Calculated properties

CsLaPbF6 (space group P3, #143), neutral fluorine self-interstitial (F_i), 27 atoms per supercell
functional: DFT (r2SCAN)
computed widest gap near the Fermi level: 4.646 eV
computed gap between filled and empty levels: 0.614 eV

Ga3Al4As2Sb5 (space group P1, #1), neutral antimony-on-arsenic antisite (SbAs) (site 2 of 2), 28 atoms per supercell
functional: hybrid DFT (HSE06)
computed widest gap near the Fermi level: 1.434 eV
computed gap between filled and empty levels: 1.434 eV

ordered Hf0.75Zr0.25O2 (space group C2/m, #12)
functional: BEEF-vdW
computed widest gap near the Fermi level: 3.881 eV
computed gap between filled and empty levels: 3.881 eV

SrCu2O2 (space group I41/amd), B substituting for Cu, 12.5% B
functional: DFT (PBEsol)
computed widest gap near the Fermi level: 1.116 eV
computed gap between filled and empty levels: 1.116 eV
experiment: undoped SrCu2O2 (tetragonal, I41/amd): band gap = 3.3 eV (direct)

BeCd3Zn2Te6 (space group P1, #1)
functional: M08-HX
computed widest gap near the Fermi level: 4.439 eV
computed gap between filled and empty levels: 4.439 eV

Bi12S23I (space group Cm, #8)
functional: HSE06+D3(BJ)
computed widest gap near the Fermi level: 1.254 eV
computed gap between filled and empty levels: 1.254 eV
largest spin moment on one atom: 0.528 μB

SrAg2SiSSe3 (space group P1, #1), neutral selenium vacancy defect (VSe) (site 3 of 3), 32 atoms per supercell
functional: MN15
computed widest gap near the Fermi level: 3.251 eV
computed gap between filled and empty levels: 3.251 eV

stibnite (antimony trisulfide), molybdenum substitutional on antimony (MoSb) (5-fold site), 1-in-16 replacement
functional: r2SCAN50
computed widest gap near the Fermi level: 3.572 eV
computed gap between filled and empty levels: 3.572 eV
net spin moment of the cell: 3 μB
largest spin moment on one atom: 2.211 μB
experiment: undoped Sb2S3 (orthorhombic stibnite, Pnma): band gap = 1.7 eV (single crystal, optical absorption)

Ge2PtS2Te2, neutral germanium-on-platinum antisite (GePt) in a sheet, 35 atoms per supercell
functional: hybrid DFT (HSE06)
computed widest gap near the Fermi level: 1.134 eV
computed gap between filled and empty levels: 1.134 eV

CaMg2AsSb (space group P3m1, #156), neutral magnesium-on-calcium antisite (MgCa), 45 atoms per supercell
functional: DFT (PBEsol)
computed widest gap near the Fermi level: 0.778 eV
computed gap between filled and empty levels: 0.778 eV

Ca3RuO6 (space group R-3, #148), fluorine substitutional on oxygen (FO) (site 2 of 2), 1-in-24 replacement
functional: DFT (r2SCAN)
computed widest gap near the Fermi level: 0.768 eV
computed gap between filled and empty levels: 0.000 eV

HfSnO4 (space group I-4m2, #119), neutral hafnium vacancy defect (VHf), 30 atoms per supercell
functional: DD-r2SCANH
computed widest gap near the Fermi level: 1.916 eV
computed gap between filled and empty levels: 0.000 eV
net spin moment of the cell: 4 μB
largest spin moment on one atom: 0.753 μB